formula; space group; functional; volume [Å³ per atom]; lab value
Ti2HfN3; P-3m1, no. 164; r2SCAN meta-GGA; 10.2; -
Nb2O5; Pnma; r2SCAN meta-GGA; 14.1; Nb2O5 (C2/c): volume 11.91 Å³/atom (diffraction)